CrF4MoO (space group P-1)
functional: r²SCAN+U
atomic volume: 12 Å³ per atom

Ac2MgO6Si (space group Fm-3m)
functional: HSE06
E_form: -3.3 eV/atom

chalcopyrite CdSiAs2 (space group I-42d)
functional: HSE06
calculated bandgap: 1.5 eV
measured: band gap 1.55 eV

BrFPd (space group P3m1)
functional: HSE06 with spin-orbit coupling
difference between the direct and fundamental band gaps (HSE06+SOC): 0.24 eV
SOC-induced band gap narrowing (HSE06): 0.04 eV

CoSiU (space group Pnma)
functional: r²SCAN
atomic volume: 16 Å³ per atom

Zn(OH)2 (space group P-3m1)
functional: r²SCAN+rVV10
E_form: -1.3 eV/atom
measured: Zn(OH)2 (I, P212121): formation enthalpy -153.5 kcal/mol, or -1.331 eV/atom (298 K, stable form)

silver tetrafluoroaurate (AgAuF4) (space group P4/mbm)
functional: HSE06
calculated direct gap Eg^dir: 2.76 eV

CoKO2 (space group R-3c)
functional: r²SCAN+U
atomic volume: 18 Å³ per atom
measured: CoKO2 (P4/nmm): volume 14.36 Å³/atom (diffraction)

MnNiO6Te (space group P4_2nm)
functional: r²SCAN+U
net magnetization: 0.6 μB/atom

O11Ta4Tl2 (space group R32), without spin polarization
functional: PBE
ρ_calc: 9.81 g/cm^3
cohesive energy Ec: 6.63 eV/atom

Li2Mg3Te4 (space group P-43m)
functional: HSEsol
energy relative to the most stable decomposition products: 19 meV/atom

K2PdBr4 (space group P4/mmm)
functional: DD-r²SCANH with spin-orbit coupling
difference between the lowest direct and fundamental band gaps (E_dir − Eg) in DD-r2SCANH: 0.00 eV

CsFeCr2O8 (space group C2/m)
functional: r²SCAN+U
calculated direct gap Eg^dir: 2.23 eV

BaS2Zn (space group Pnma)
functional: PBEsol
atomic volume: 24 Å³ per atom

Na2PtH4 (space group P4/mmm)
functional: r²SCAN
atomic volume: 13 Å³ per atom
measured: Na2PtH4 (I4/mmm): volume 13.49 Å³/atom (diffraction)

FeOCl-type titanium nitride iodide
functional: r²SCAN+rVV10
energy per unit area required to peel a layer from the bulk: 17.2 meV Å⁻²
IP of the freestanding monolayer: 5.57 eV
net magnetic moment per unit area of a freestanding monolayer: 0 μB per nm²
calculated smallest direct bandgap minus fundamental bandgap of an isolated layer: 0.00 eV
calculated Eg(monolayer) − Eg(bulk): 0.10 eV

KMgScSe3 (space group R3m)
functional: HSE06
calculated direct gap Eg^dir: 3.16 eV

K2Na3O4Tl (space group Ibam)
functional: r²SCAN
ρ_calc: 3.49 g/cm^3
cohesive energy Ec: 3.04 eV/atom

cesium stannate (Cs2SnO3) (space group Cmc2_1)
functional: r²SCAN+rVV10
net magnetization: 0.0 μB/atom

BiO4Os (space group C2/c)
functional: HSE06
maximum atomic magnetic moment μ_max: 1.29 Bohr magnetons
magnetization: 0.00 T

YCu2 (space group Fmmm), no spin
functional: r²SCAN
E_form: -0.2 eV/atom

Al3Te5Tl (space group P2_1)
functional: r²SCAN
ρ_calc: 4.92 g/cm^3
energy relative to the most stable decomposition products: 38 meV/atom
cohesive energy Ec: 3.22 eV/atom

LaPS3Th (space group P2_1/m)
functional: r²SCAN
shear modulus μ: 49 GPa
Young's modulus: 123 GPa

AuLuSi (space group P6_3mc), without spin polarization
functional: r²SCAN
bulk elastic modulus: 112 GPa

manganese(III) fluoride (MnF3) (space group C2/m)
functional: PBE+U
atomic volume: 13 Å³ per atom
measured: MnF3 (C2/c): volume 12.55 Å³/atom (diffraction)

H2Na2O (space group Pmn2_1)
functional: PBE
E_form: -0.8 eV/atom

Br2ClCsGe (space group Cm), start: r²SCAN
functional: G₀W₀@r²SCAN
minimum direct G0W0 band gap (r2SCAN starting point): 2.47 eV
minimum direct gap minus fundamental gap from G0W0 on top of r2SCAN: 0.00 eV

lead nickel tungstate (Pb2NiWO6) (space group R3)
functional: r²SCAN+U
atomic volume: 13 Å³ per atom

O6Sb2Sn (space group P-31m)
functional: HSE06
atomic volume: 14 Å³ per atom

BiBrCl2 (space group Pnma)
functional: r²SCAN+D4
net magnetization: 0.0 μB/atom

lead(II) iodide (PbI2) (space group P3m1)
functional: PBE
net magnetization: 0.0 μB/atom

Y2AuIn (space group Fm-3m)
functional: PBE
net magnetization: 0.0 μB/atom